Simulation summary

At the r2SCAN level, CrTi$_{6}$C$_{4}$Al (P-6m2) (-0.5% biaxial strain in the (0001) plane) shows a density of states within about 0.4 eV of the Fermi energy of 0.385 states/eV per atom, a spin polarisation near the Fermi level of 7.06 %, a max. atomic spin moment m$_{s}$ of 3.252 μB, a strain energy per atom of 0.865 meV per atom and a ⟨σ$_{∥}$⟩ (tension positive) of -2.046 GPa.
At the SCAN level, Y166 (YMn6Sn6) (P6/mmm, #191) (+1.2% uniaxial deformation along [0001]) shows a density of states within about 0.4 eV of the Fermi energy of 0.712 states/eV per atom, a spin polarisation near the Fermi level of -39.29 % and a max. atomic spin moment m$_{s}$ of 3.273 μB. In experiments on unstrained YMn6Sn6 (P6/mmm), the ordered moment is 1.95 μB (single crystal, for Mn, 1.5 K, single-crystal neutron diffraction).
According to RPBE, Hf4Se5Te3 (Cm) (Cm order with 54% unlike pairs) has a density of states within about 0.4 eV of the Fermi energy of 0.179 states/eV per atom.
According to PBEsol, Mo2TiCrN4 (P2/m) has a density of states within about 0.4 eV of the Fermi energy of 0.548 states/eV per atom and a max. atomic spin moment m$_{s}$ of 2.534 μB.
At the LDA (VWN) level, TiCo (Pm-3m) shows a density of states within about 0.4 eV of the Fermi energy of 1.294 states/eV per atom and a max. atomic spin moment m$_{s}$ of 0.000 μB.
At the r2SCAN level, NbW$_{2}$RuO$_{8}$ (Cmmm) (remark: doubtful) shows a density of states within about 0.4 eV of the Fermi energy of 0.322 states/eV per atom.
According to PBE, Mn3IrP (P-4m2) has a density of states within about 0.4 eV of the Fermi energy of 0.947 states/eV per atom and a max. atomic spin moment m$_{s}$ of 3.024 μB.
According to r2SCAN, Fe$_{3}$Co$_{5}$Pt$_{8}$ (Amm2) has a density of states within about 0.4 eV of the Fermi energy of 0.695 states/eV per atom, a spin polarisation near the Fermi level of -57.47 % and a max. atomic spin moment m$_{s}$ of 3.289 μB.
According to TPSS, NbWMo2S8 (P-6m2) (remark: doubtful) has a density of states within about 0.4 eV of the Fermi energy of 0.191 states/eV per atom.
At the PBEsol level, Ta$_{2}$NbP$_{3}$ (P3m1) shows a density of states within about 0.4 eV of the Fermi energy of 0.610 states/eV per atom.
According to RPBE, BaHgFeAs$_{2}$ (F222) (remark: doubtful) has a density of states within about 0.4 eV of the Fermi energy of 0.685 states/eV per atom.
According to WC, NiCo2Te4 (Fd-3m) has a density of states within about 0.4 eV of the Fermi energy of 0.466 states/eV per atom.
At the PBE level, TaSiC2 (P3m1) (+3% biaxial strain in the (0001) plane) shows a density of states within about 0.4 eV of the Fermi energy of 0.270 states/eV per atom.
According to vdW-DF-cx, ordered PbGeS$_{0.5}$Se$_{3.5}$ (Cm) has a density of states within about 0.4 eV of the Fermi energy of 0.344 states/eV per atom.
At the PBEsol level, Nb$_{2}$WRuO$_{8}$ (Pmmm) shows a density of states within about 0.4 eV of the Fermi energy of 0.439 states/eV per atom.
According to r2SCAN+SOC, Cd6Hg2S3Se5 (R3m) (remark: doubtful) has a density of states within about 0.4 eV of the Fermi energy of 0.160 states/eV per atom.
According to PBEsol, Nb5N6 (P63/mcm) (-2% biaxial strain in the (11-20) plane) (remark: doubtful) has a density of states within about 0.4 eV of the Fermi energy of 0.277 states/eV per atom.
At the PBE level, Au9Ag2CuIn3 (P3m1) (at 8 GPa) shows a density of states within about 0.4 eV of the Fermi energy of 0.311 states/eV per atom.
According to r2SCAN, Th$_{3}$Cd$_{5}$ (Cmcm) has a density of states within about 0.4 eV of the Fermi energy of 0.879 states/eV per atom.
According to vdW-DF, La$_{3}$FeAl$_{2}$O$_{9}$ (P4/mmm) has a density of states within about 0.4 eV of the Fermi energy of 0.185 states/eV per atom and a spin polarisation near the Fermi level of -60.50 %.
According to PBE, CaMn$_{4}$O$_{8}$ (R-3m) (-1% biaxial strain in the (0001) plane) has a density of states within about 0.4 eV of the Fermi energy of 0.349 states/eV per atom, a spin polarisation near the Fermi level of -99.48 % and a max. atomic spin moment m$_{s}$ of 2.454 μB.
According to r2SCAN, Hf$_{6}$CN$_{5}$ (P-3m1) has a density of states within about 0.4 eV of the Fermi energy of 0.264 states/eV per atom.
At the GFN1-xTB (tight binding) level, NbSi$_{5}$C$_{6}$ (P3m1) shows a density of states within about 0.4 eV of the Fermi energy of 0.296 states/eV per atom, a Hill shear modulus of 100.1 GPa, a Hill Young's modulus E$_{H}$ of 253.8 GPa, an elastic stiffness constant C$_{11}$ of 347.3 GPa, an elastic stiffness constant C$_{12}$ of 120.4 GPa and an elastic stiffness constant C$_{13}$ of 83.48 GPa.
At the r2SCAN level, Ni$_{4}$Bi$_{3}$Sb (P-3m1) (P-3m1 order with 50% unlike pairs) shows a density of states within about 0.4 eV of the Fermi energy of 0.572 states/eV per atom.